DFT results

| Formula | Symmetry | System | experiment | Functional | Remark | Result |
|---|---|---|---|---|---|---|
| Fe<sub>3</sub>N<sub>2</sub> | I4/mmm, tetragonal | +0.75% uniaxial strain along [100] | - | PBEsol+SOC | not the ground state | net spin moment 0.00 μ_B/atom |
| CdHgZn<sub>6</sub>Se<sub>8</sub> | P3m1, trigonal | - | - | PET-MAD-S 1.6 (machine-learned potential) | - | ΔE<sub>f</sub> -0.76 eV per atom |
| Au2CdSiTe4 | I-42m | - | - | PBE0 | - | computed E<sub>gap</sub> 0.98 eV |
| Ca<sub>2</sub>Zn<sub>5</sub>O<sub>7</sub> | R3m, rhombohedral | - | - | PBEsol | - | atomic volume 13.2 Å3/atom |
| Li<sub>2</sub>RbPSeS<sub>3</sub> | Cm, monoclinic | - | - | r²SCAN | - | mean electronic dielectric constant ε<sub>∞</sub> 3.940; long-wavelength index of refraction (isotropic average) 1.985 |
| Y<sub>5</sub>In | P4/mmm, tetragonal | - | - | r²SCAN | - | atomic volume 31.3 Å3/atom |
| Ti3CoPt2Ge3 | R32 | - | - | SCAN+rVV10 | doubtful: it includes the strain energy of another functional's geometry | ΔE<sub>f</sub> -0.87 eV per atom |
| WP2 | C2/m | - | volume 14.60 Å³/atom (diffraction) | PET-MAD-S 1.6 (machine-learned potential) | - | atomic volume 14.7 Å3/atom |